{"compound": "Rb4Au2HCl", "space_group": "P2/m", "method": "PET-OMat-S (machine-learned potential)", "bulk modulus K [GPa]": 10}
{"compound": "Rb2AuBr3Cl", "space_group": "Amm2", "method": "GGA-PBEsol", "bulk modulus K [GPa]": 11}
{"compound": "Rb2TiCl2I4", "space_group": "No. 12", "method": "GGA-PBEsol", "bulk modulus K [GPa]": 12}
{"compound": "In4NPAs2", "space_group": "No. 111", "method": "PET-MAD-S 1.6 (machine-learned potential)", "bulk modulus K [GPa]": 72}
{"compound": "Cd3Pt4Zn", "space_group": "I4/mmm", "method": "GGA-PBEsol", "bulk modulus K [GPa]": 176}
{"compound": "TaWTi", "space_group": "No. 38", "method": "SevenNet-0 (machine-learned potential)", "bulk modulus K [GPa]": 205}
{"compound": "LiTiPdIn", "space_group": "No. 216", "method": "GGA-PBEsol", "bulk modulus K [GPa]": 117}
{"compound": "ordered Hg0.2Cd0.8Se0.2Te0.8", "space_group": "No. 160", "method": "PET-OMAD-S+D3(BJ) (machine-learned potential)", "bulk modulus K [GPa]": 47}
{"compound": "NaBeAs", "space_group": "P-6m2", "method": "GGA-PBEsol", "bulk modulus K [GPa]": 46}
{"compound": "Cs2PdBr3Cl", "space_group": "No. 38", "method": "LC-ωPBE", "bulk modulus K [GPa]": 9}
{"compound": "Hf3CN2", "space_group": "No. 71", "method": "PET-OMat-S (machine-learned potential)", "bulk modulus K [GPa]": 248}
{"compound": "Rb2CaF4", "space_group": "No. 139", "method": "PET-MAD-S 1.6 (machine-learned potential)", "bulk modulus K [GPa]": 41}
{"compound": "ZrNiCuSi2", "space_group": "No. 119", "method": "SOGGA", "bulk modulus K [GPa]": 178}
{"compound": "Sc2SnTe", "space_group": "No. 160", "method": "GGA-PBEsol", "bulk modulus K [GPa]": 62}
{"compound": "ZrSi4C5", "space_group": "No. 82", "method": "PET-OMAD-S (machine-learned potential)", "bulk modulus K [GPa]": 192}
{"compound": "ordered Hf0.5Ti1.5GaN", "space_group": "No. 156", "method": "SevenNet-0 (machine-learned potential)", "bulk modulus K [GPa]": 153}
{"compound": "ordered CdSiP1.5Sb0.5", "space_group": "No. 5", "method": "PET-OMat-S (machine-learned potential)", "bulk modulus K [GPa]": 63}
{"compound": "BaLaCuS4", "space_group": "No. 107", "method": "HSE06", "bulk modulus K [GPa]": 71}
{"compound": "BaZn2GeAl", "space_group": "I4mm", "method": "SevenNet-0 (machine-learned potential)", "remark": "doubtful: it relaxed to a cell whose proportions differ from the given one's by over 8%", "bulk modulus K [GPa]": 43}
{"compound": "CaInSnH", "space_group": "No. 156", "method": "HISS", "bulk modulus K [GPa]": 41}
{"compound": "YAlCO", "space_group": "No. 166", "method": "GGA-PBEsol", "bulk modulus K [GPa]": 163}
{"compound": "CdHgZn5Se7", "space_group": "No. 160", "method": "Stillinger-Weber (force field)", "bulk modulus K [GPa]": 62}
{"compound": "LaAuSi", "space_group": "Pmma", "method": "PET-OMAD-S (machine-learned potential)", "bulk modulus K [GPa]": 89}
{"compound": "HfPd2Cu", "space_group": "No. 139", "method": "GGA-PBEsol", "bulk modulus K [GPa]": 187}
{"compound": "Y2CuZnP2O2", "space_group": "No. 115", "method": "MACE-MPA-0 (machine-learned potential)", "bulk modulus K [GPa]": 106}
{"compound": "Ba2WO5", "space_group": "No. 15", "method": "MACE-MPA-0 (machine-learned potential)", "bulk modulus K [GPa]": 77}
{"compound": "TiRuWN3", "space_group": "No. 174", "method": "GGA-PBEsol", "bulk modulus K [GPa]": 341}
{"compound": "RhPt5", "space_group": "No. 12", "method": "HSE06", "bulk modulus K [GPa]": 277}
{"compound": "CsNa2LaCl6", "space_group": "No. 146", "method": "GGA-PBEsol", "bulk modulus K [GPa]": 15}
{"compound": "ordered Sn0.5Si0.5Se2", "space_group": "No. 82", "method": "PET-OMat-S (machine-learned potential)", "bulk modulus K [GPa]": 12}
{"compound": "IrPt", "space_group": "R-3m", "method": "GGA-PBEsol", "bulk modulus K [GPa]": 340, "experiment": "Ir0.5Pt0.5 (fcc solid solution, Fm-3m): bulk modulus 321 GPa (300 K, synchrotron XRD in diamond anvil cell)"}
{"compound": "Mg4ScAg3", "space_group": "No. 229", "method": "GGA-PBEsol", "bulk modulus K [GPa]": 61}